Computed values

- ordered Ge$_{0.2}$Si$_{0.8}$ (space group #119), at 1.5 GPa: Tersoff (force field) (remark: without LO-TO splitting) highest phonon wavenumber at q = 0 (without LO–TO splitting) 535 cm-1
- YScIn$_{2}$N$_{4}$ (space group #160): DFT (LDA) effective mass of electrons 0.35 m_0
- ICl (space group #14): DD-PBE0 theoretical E$_{g}$ 2.59 eV
- Ga$_{2}$Al$_{2}$N$_{3}$P (space group #156): DFT-PBEsol ΔE$_{f}$ -0.71 eV atom⁻¹
- La$_{3}$N$_{2}$S (space group #164): DFT-r2SCAN atomic volume 20.8 Å^3/atom
- NaLi3Cl3Br (space group Pm-3m): BEEF-vdW Hill-averaged shear modulus G$_{H}$ 19.18 GPa, aggregate Young's modulus Y (VRH) 47.10 GPa, C$_{11}$ 52.18 GPa, C$_{12}$ 17.19 GPa, C$_{44}$ 20.39 GPa, frequency of the highest optical mode at Γ in the computed cell 396.2 cm-1
- Na$_{2}$BaSnCl$_{6}$ (space group #146): B3LYP+SOC theoretical minimum direct band gap 5.132 eV, Hill-averaged shear modulus G$_{H}$ 7.26 GPa, aggregate Young's modulus Y (VRH) 19.03 GPa, C$_{11}$ 28.13 GPa, C$_{12}$ 14.77 GPa, C$_{13}$ 11.80 GPa
- MgCa$_{3}$O$_{4}$ (space group #215): HSE06+BSE refractive index at 589 nm including excitonic effects 1.933
- Sr$_{3}$Sc$_{2}$O$_{5}$Te (space group #123): evGW0@PBEsol theoretical minimum direct band gap 3.830 eV, optical transition energy (median) 7.850 eV
- ordered In$_{0.8}$Ga$_{0.2}$Sb (space group #44): DFT-PBEsol Hill-averaged shear modulus G$_{H}$ 21.95 GPa, aggregate Young's modulus Y (VRH) 56.48 GPa, ν$_{VRH}$ 0.286, Vickers hardness (empirical model) 3.315 GPa, polycrystalline longitudinal sound velocity 3.598 km/s, transverse elastic wave velocity in the polycrystal 1.969 km/s
- Na$_{2}$In$_{2}$SiGe$_{3}$O$_{12}$ (space group #1): DFT (LDA) (remark: doubtful: it includes the strain energy of another functional's geometry) ΔE$_{f}$ -2.22 eV atom⁻¹
- ZnAlPS (space group #160), +1% biaxial strain in the (10-10) plane: PBE0-1/3 theoretical minimum direct band gap 4.276 eV
- Zn$_{2}$PBr (space group #122): DFT-PBEsol (remark: doubtful: two programs disagree under PBEsol) birefringence Δn (n$_{e}$ − n$_{o}$) 0.046
- In$_{5}$P$_{2}$As$_{2}$Sb (space group #119): PET-OMAD-S (machine-learned potential) C$_{44}$ 33.28 GPa, ν$_{VRH}$ 0.303, Vickers hardness (empirical model) 3.728 GPa, polycrystalline longitudinal sound velocity 4.047 km/s, transverse elastic wave velocity in the polycrystal 2.151 km/s, Θ$_{D}$ (elastic) 235.0 K
- Ba$_{2}$MgIn$_{3}$ (space group #8): SevenNet-l3i5 (machine-learned potential) (remark: without LO-TO splitting) highest phonon wavenumber at q = 0 (without LO–TO splitting) 186 cm-1
- NbFePt$_{2}$ (space group #123): DFT (LDA) ΔE$_{f}$ -0.51 eV atom⁻¹
- CaPtSiGe2 (space group I4mm), +2.4% biaxial strain in the (110) plane: DFT-PBEsol DOS near E$_{F}$ (about ±0.2 eV) 0.323 states/eV per atom, ΔE vs. the undeformed cell 8.553 meV/atom, average in-plane stress (σ$_{xx}$ + σ$_{yy}$)/2 (tensile > 0) 3.097 GPa
- YGa2AlAs4 (space group I-42m): DFT-r2SCAN wavenumber of the lowest-lying optical phonon at the Brillouin zone centre (negative if imaginary) 64.66 cm-1
- LuInS$_{2}$ (space group #160): DFT-PBEsol effective mass of electrons 0.32 m_0
- ZrTiNi2Ge4 (space group P4mm): HISS DOS near E$_{F}$ (about ±0.2 eV) 0.343 states/eV per atom, Hill-averaged shear modulus G$_{H}$ 78.52 GPa, aggregate Young's modulus Y (VRH) 198.2 GPa, C$_{11}$ 232.2 GPa, C$_{12}$ 91.63 GPa, C$_{13}$ 98.05 GPa
- Si6C3Sn2Ge (space group Fmm2): rSCAN (remark: doubtful: it includes the strain energy of another functional's geometry) mixing enthalpy with respect to Fmm2 Si$_{2}$CSn and Fmm2 Si$_{2}$CGe 1.422 meV/atom
- CuTaO$_{3}$ (space group #148): DFT-PBEsol theoretical E$_{g}$ 1.44 eV [measured: CuTaO3 (R-3c): band gap 2.23 eV (powder, diffuse reflectance)]
- CuAgMnSiTe$_{4}$ (space group #82), on the lattice of CuAgHgSiTe4: DFT-r2SCAN net magnetization 0.62 μB per atom
- Cs$_{2}$MoOF$_{5}$ (space group #107), -1.2% biaxial strain in the (001) plane: DFT-HSE06 net magnetization 0.11 μB per atom
- In3GaSe3S (space group R3m), at 3 GPa: r2SCAN+D3(BJ) ΔV/V -7.791 %
- IrRh3 (space group I4/mmm): HISS atomic volume 13.5 Å^3/atom
- K$_{2}$LiIrH$_{6}$ (space group #164): MACE-MPA-0 (machine-learned potential) atomic volume 14.0 Å^3/atom
- Ta$_{3}$Ti$_{2}$CN$_{4}$ (space group #187): PET-OMat-S (machine-learned potential) atomic volume 10.7 Å^3/atom
- ordered HgSi$_{0.25}$Ge$_{0.75}$ (space group #160): DFT-HSE06 DOS near E$_{F}$ (about ±0.2 eV) 0.365 states/eV per atom
- K2MgH3F (space group Immm), +1% biaxial strain in the (001) plane: r2SCAN+D3(BJ) ε(0) 6.8
- KSrTlCl$_{6}$ (space group #149): r2SCAN+D4 atomic volume 32.2 Å^3/atom
- ZrTi$_{2}$Pd$_{3}$Zn$_{6}$ (space group #44): r2SCAN+D3(BJ) DOS near E$_{F}$ (about ±0.4 eV) 0.435 states/eV per atom, mixing enthalpy with respect to F$\bar{4}$3m TiPdZn$_{2}$ and F$\bar{4}$3m ZrPdZn$_{2}$ 2.750 meV/atom